First-principles data

CoNi3Si8 [Pm-3m, cubic] | PBEsol | lattice parameter a 5.356 Å | density 4.969 g cm⁻³ | avg. NN distance r_NN 2.308 Å
Na2MnFeO3 [P2_12_12_1, orthorhombic] | PBE+U | lattice parameter a 6.438 Å | cell length b 6.452 Å | length of lattice vector c 9.412 Å
BaGdCuTe3 [Cmcm, orthorhombic] | PBE+U | lattice parameter a 4.468 Å | cell length b 14.97 Å | length of lattice vector c 11.55 Å [expt.: a = 4.42, b = 14.693, c = 11.36 Å (single crystal, 100.15 K, synchrotron single-crystal X-ray diffraction, on the paper's own axes)]
4H-BaRuO3 [P6_3/mmc, hexagonal] | PBEsol | lattice parameter a 5.703 Å | length of lattice vector c 9.455 Å | density 7.143 g cm⁻³ | avg. NN distance r_NN 2.159 Å | shortest O–neighbor distance in the first coordination shell 1.982 Å | first-shell O bond distance (max.) 1.991 Å [expt.: a = 5.732, c = 9.506 Å (4-layer polytype, synchrotron X-ray powder diffraction)]
Tl6AsSbO6 [Cm, monoclinic] | PBE | lattice parameter a 6.984 Å | cell length b 9.053 Å | length of lattice vector c 10.49 Å | density 7.748 g cm⁻³ | avg. NN distance r_NN 2.188 Å | angle β between the conventional lattice vectors a and c 101.1 °
LiLaAg2 [P4/mmm], -0.8% uniaxial strain along [110] | PBEsol | lattice parameter a 5.186 Å | length of lattice vector c 3.317 Å | density 6.730 g cm⁻³ | avg. NN distance r_NN 3.078 Å | shortest La–neighbor distance in the first coordination shell 3.078 Å | first-shell La bond distance (max.) 3.691 Å
Li5VP2O9 [I4/mcm, tetragonal] | PBE | lattice parameter a 9.300 Å | length of lattice vector c 7.883 Å | density 2.840 g cm⁻³ | avg. NN distance r_NN 1.719 Å | shortest P–neighbor distance in the first coordination shell 1.546 Å | first-shell P bond distance (max.) 1.567 Å
Ti3AlC2 MAX phase | r2SCAN | lattice parameter a 3.069 Å | length of lattice vector c 18.63 Å | density 4.252 g cm⁻³ | avg. NN distance r_NN 2.230 Å [expt.: a = 3.075 Å (312 MAX phase), density 4.25 g/cm³ (hexagonal)]
BiSbTe3 [P2_1/m, monoclinic], -0.5% equibiaxial strain in (001) | PBE+D3(BJ) | lattice parameter a 7.446 Å | cell length b 4.288 Å | length of lattice vector c 10.52 Å | density 7.240 g cm⁻³ | avg. NN distance r_NN 3.017 Å | shortest Te–neighbor distance in the first coordination shell 2.935 Å
Mg2Co3O5 [I-4m2, tetragonal], under an applied pressure of 12 GPa | PBE | lattice parameter a 3.249 Å | length of lattice vector c 20.70 Å | density 4.643 g cm⁻³ | avg. NN distance r_NN 1.921 Å | Co-site bond length averaged over the 4 nearest neighbours 1.920 Å
Ir2ZnSi2 [P-3m1, trigonal] | PBE | lattice parameter a 4.009 Å | density 11.07 g cm⁻³ | avg. NN distance r_NN 2.423 Å | shortest Ir–neighbor distance in the first coordination shell 2.385 Å | first-shell Ir bond distance (max.) 2.575 Å
Mg2Zn3O5 [R-3m] | PBE | lattice parameter a 3.043 Å | length of lattice vector c 37.26 Å | density 5.415 g cm⁻³ | avg. NN distance r_NN 2.143 Å | shortest O–neighbor distance in the first coordination shell 2.121 Å | first-shell O bond distance (max.) 2.172 Å
Sb2Te3 [R-3m, rhombohedral], +1% equibiaxial strain in (0001) | PBE+D3(BJ) | lattice parameter a 4.315 Å | length of lattice vector c 29.55 Å | density 6.550 g cm⁻³ | avg. NN distance r_NN 3.044 Å | shortest Sb–neighbor distance in the first coordination shell 3.015 Å | first-shell Sb bond distance (max.) 3.158 Å [expt.: unstrained Sb2Te3 (tellurantimony, tellurobismuthite type, R-3m): a = 4.25, c = 30.4 Å; unstrained Sb2Te3 (tetradymite, R-3m): density 6.44 g/cm³]
Rb3Na2Br5 [I4/mmm, tetragonal], +1.5% equibiaxial strain in (001) | PBE | lattice parameter a 4.845 Å | length of lattice vector c 32.96 Å | density 3.013 g cm⁻³ | avg. NN distance r_NN 3.206 Å | shortest Rb–neighbor distance in the first coordination shell 3.287 Å | first-shell Rb bond distance (max.) 3.572 Å
AuTe2Cl [Cmcm, orthorhombic], under an applied pressure of 1.5 GPa | PBE | lattice parameter a 4.089 Å | cell length b 12.13 Å | length of lattice vector c 8.699 Å | density 7.504 g cm⁻³ | avg. NN distance r_NN 2.802 Å | shortest Te–neighbor distance in the first coordination shell 2.705 Å [expt.: AuTe2Cl (Cmcm): a = 4.02, b = 11.867, c = 8.773 Å (diffraction, on the paper's own axes)]
Ca2FePO6 [Cmc21] | PBE+U | lattice parameter a 8.994 Å | cell length b 11.23 Å | length of lattice vector c 5.236 Å
GaAl3S6 [R3], +0.8% biaxial strain in the (0001) plane | PBE | lattice parameter a 6.156 Å | length of lattice vector c 16.46 Å | density 3.163 g cm⁻³ | avg. NN distance r_NN 2.407 Å | shortest S–neighbor distance in the first coordination shell 2.398 Å | first-shell S bond distance (max.) 2.586 Å
VOF3 [P2_1/c, monoclinic], -0.75% equibiaxial strain in (010) | PBE+D3(BJ) | lattice parameter a 4.815 Å | cell length b 12.58 Å | length of lattice vector c 4.755 Å | density 2.984 g cm⁻³ | avg. NN distance r_NN 1.713 Å | shortest V–neighbor distance in the first coordination shell 1.572 Å [expt.: VOF3 (P21/c): a = 5.569, b = 5.007, c = 9.341 Å (single crystal, single-crystal X-ray diffraction, on the paper's own axes); unstrained VOF3 (phase not stated): density 2.459 g/cm³ (293 K, pycnometry)]
Ag2Ni3Sn2 [C2/m, monoclinic], -2.4% equibiaxial strain in (001) | PBEsol | lattice parameter a 11.44 Å | cell length b 3.895 Å | length of lattice vector c 5.487 Å | density 9.123 g cm⁻³ | avg. NN distance r_NN 2.532 Å | shortest Ni–neighbor distance in the first coordination shell 2.502 Å
TiO2 [Pnma], +3% biaxial strain in the (010) plane | PBEsol | lattice parameter a 6.091 Å | cell length b 3.631 Å | length of lattice vector c 9.300 Å | density 2.579 g cm⁻³ | avg. NN distance r_NN 1.836 Å | shortest O–neighbor distance in the first coordination shell 1.795 Å [expt.: unstrained TiO2 (rutile, P42/mnm): density 4.2 g/cm³ (293 K)]
WMo3 [P2/m, monoclinic], under uniaxial strain of -2.4% in the [001] direction | r2SCAN | lattice parameter a 2.759 Å | cell length b 4.501 Å | length of lattice vector c 5.108 Å | density 12.54 g cm⁻³ | avg. NN distance r_NN 2.682 Å | shortest W–neighbor distance in the first coordination shell 2.684 Å
In2GaAlSbAs3 [Pmm2], -1% uniaxial strain along [010] | PBEsol | lattice parameter a 4.239 Å | cell length b 8.369 Å | length of lattice vector c 6.005 Å | density 5.244 g cm⁻³ | avg. NN distance r_NN 2.537 Å | shortest Sb–neighbor distance in the first coordination shell 2.612 Å
Cs2AgInCl6 double perovskite [Fm-3m, cubic], under an applied pressure of 1.5 GPa | PBE | lattice parameter a 10.47 Å | density 4.056 g cm⁻³ | avg. NN distance r_NN 2.791 Å | shortest Cl–neighbor distance in the first coordination shell 2.545 Å | first-shell Cl bond distance (max.) 2.691 Å | volumetric change -5.036 % [expt.: Cs2AgInCl6 (cubic double perovskite (elpasolite), Fm-3m) at ambient pressure: a = 10.47 Å (300 K, powder XRD)]
Mg2Pb [Fm-3m, cubic], under an applied pressure of 2 GPa | r2SCAN | lattice parameter a 6.724 Å | density 5.589 g cm⁻³ | avg. NN distance r_NN 2.912 Å | shortest Pb–neighbor distance in the first coordination shell 2.912 Å | first-shell Pb bond distance (max.) 2.912 Å | volumetric change -4.192 % [expt.: Mg2Pb (antifluorite, Fm-3m) at ambient pressure: a = 6.836 Å (298 K), density 5.1 g/cm³]